DFT results

At the PET-OMAD-S (machine-learned potential) level, Heusler ZrRu2Sn (remark: without LO-TO splitting) shows an ω_max(Γ) of 217 cm-1.
At the GGA-PBEsol level, FrK2I2Br [Cm, monoclinic] (constrained to the FrRb2I2Br lattice) (remark: without LO-TO splitting) shows an ω_max(Γ) of 119 cm-1.
At the HSE level, ordered Hf0.5Zr1.5Pd [P4mm, tetragonal] (under 8 GPa pressure) (remark: without LO-TO splitting) shows an ω_max(Γ) of 251 cm-1.
According to PET-OMat-S (machine-learned potential), Pb2HgSTe2 [P-3m1] (remark: without LO-TO splitting) has an ω_max(Γ) of 163 cm-1.
At the r²SCAN level, Nb2CuCS2 [P3m1, trigonal] (ε_biax = -1.5% in the (11-20) plane) (remark: without LO-TO splitting) shows an ω_max(Γ) of 637 cm-1.
At the GGA-PBEsol level, ordered Mg0.25Cd0.75Se [R3m, rhombohedral] (constrained to the MgCd3S4 lattice) (remark: without LO-TO splitting) shows an ω_max(Γ) of 345 cm-1.
At the revPBE0 level, Rb2TeCl2Br4 [I4/m, tetragonal] (remark: without LO-TO splitting) shows an ω_max(Γ) of 260 cm-1.
At the GGA-PBEsol level, MgTiN2 [Pmmn] (remark: without LO-TO splitting) shows an ω_max(Γ) of 874 cm-1.
At the GGA-PBEsol level, Mg3Sc4Hf [P4/mmm, tetragonal] (remark: without LO-TO splitting) shows an ω_max(Γ) of 260 cm-1.
According to PET-OMAD-S (machine-learned potential), Nb4CN [Cmmm, orthorhombic] (remark: without LO-TO splitting) has an ω_max(Γ) of 763 cm-1.
Measurements on unstrained La2O3 (P-3m1) find a highest zone-centre phonon of 408 cm⁻¹ (single crystal, Raman spectroscopy). According to GGA-PBEsol, A-type lanthanum oxide ([1-100], [0001] shear strain component = +5.4%) (remark: without LO-TO splitting) has an ω_max(Γ) of 444 cm-1.
According to MACE-MPA-0 (machine-learned potential), InB3AsBi3 [Amm2, orthorhombic] (remark: without LO-TO splitting) has an ω_max(Γ) of 426 cm-1.
At the r²SCAN level, CdZn3Se3Te [P3m1] (+1.5% uniaxial strain along [11-20]) (remark: without LO-TO splitting) shows an ω_max(Γ) of 225 cm-1.
At the r²SCAN level, RbMg4Sb3 [P4/mmm, tetragonal] (remark: without LO-TO splitting) shows an ω_max(Γ) of 279 cm-1.
According to LDA, AsSBr [P-1] (at 4 GPa) (remark: without LO-TO splitting) has an ω_max(Γ) of 350 cm-1.
According to GGA-PBEsol, Ga3AlAs2Sb2 [Pmm2, orthorhombic] (ε_biax = +1.6% in the (100) plane) (remark: without LO-TO splitting) has an ω_max(Γ) of 339 cm-1.
According to MACE-MPA-0 (machine-learned potential), Sc3Ag2Zn [P4/mmm, tetragonal] (constrained to the Sc3Cu2Zn lattice) (remark: without LO-TO splitting) has an ω_max(Γ) of 210 cm-1.
At the PET-OMAD-S (machine-learned potential) level, In4N2PAs [I-4, tetragonal] (remark: without LO-TO splitting) shows an ω_max(Γ) of 513 cm-1.
At the rVV10 level, solid hydrogen peroxide (HO) [P41212] (+2.4% biaxial strain in the (110) plane, other dimensions held) (remark: without LO-TO splitting) shows an ω_max(Γ) of 3213 cm-1.
At the MACE-MPA-0 (machine-learned potential) level, ZrVNiSi3 [Amm2, orthorhombic] (remark: without LO-TO splitting) shows an ω_max(Γ) of 323 cm-1.
At the LDA level, AgBi3O6 [P2/m, monoclinic] (remark: without LO-TO splitting) shows an ω_max(Γ) of 589 cm-1.
According to HSE, FrK3Cl4 [Cmmm, orthorhombic] (remark: without LO-TO splitting) has an ω_max(Γ) of 157 cm-1.
At the PET-OMat-S (machine-learned potential) level, AgAuSn8 [C222, orthorhombic] (ε_biax = +1% in the (100) plane) (remark: without LO-TO splitting) shows an ω_max(Γ) of 129 cm-1.
At the r²SCAN level, HfRh2Pt [P4/mmm, tetragonal] (remark: without LO-TO splitting) shows an ω_max(Γ) of 208 cm-1.
At the GGA-PBEsol level, In4AlAs4Sb [R3m, rhombohedral] ([1-100], [11-20] shear strain component = +2.25%) (remark: without LO-TO splitting) shows an ω_max(Γ) of 348 cm-1.
Measurements on unstrained GaS (β, P63/mmc) find a highest zone-centre phonon of 360.7 cm⁻¹ (293 K, A1g, Raman-active modes, Raman scattering). According to r²SCAN, gallium(II) sulfide [Pnnm, orthorhombic] (+1% [100] uniaxial strain) (remark: without LO-TO splitting) has an ω_max(Γ) of 399 cm-1.
According to r²SCAN, In3AlAsSb3 [P3m1, trigonal] (constrained to the Ga3AlAsSb3 lattice) (remark: without LO-TO splitting) has an ω_max(Γ) of 369 cm-1.
At the r²SCAN level, Co3Ni [Pm-3m, cubic] (under 1.5 GPa pressure) (remark: without LO-TO splitting) shows an ω_max(Γ) of 265 cm-1.
According to r²SCAN, strontium hexafluorogermanate [R-3m, rhombohedral] (remark: without LO-TO splitting) has an ω_max(Γ) of 642 cm-1.
At the r²SCAN level, Ga2SbBi [I-42d, tetragonal] (remark: without LO-TO splitting) shows an ω_max(Γ) of 213 cm-1.
At the GGA-PBEsol level, In2AlP2As [P3m1, trigonal] (remark: without LO-TO splitting) shows an ω_max(Γ) of 422 cm-1.
According to r²SCAN, YPd2Al [P63/mmc, hexagonal] (under 3 GPa pressure) (remark: without LO-TO splitting) has an ω_max(Γ) of 298 cm-1.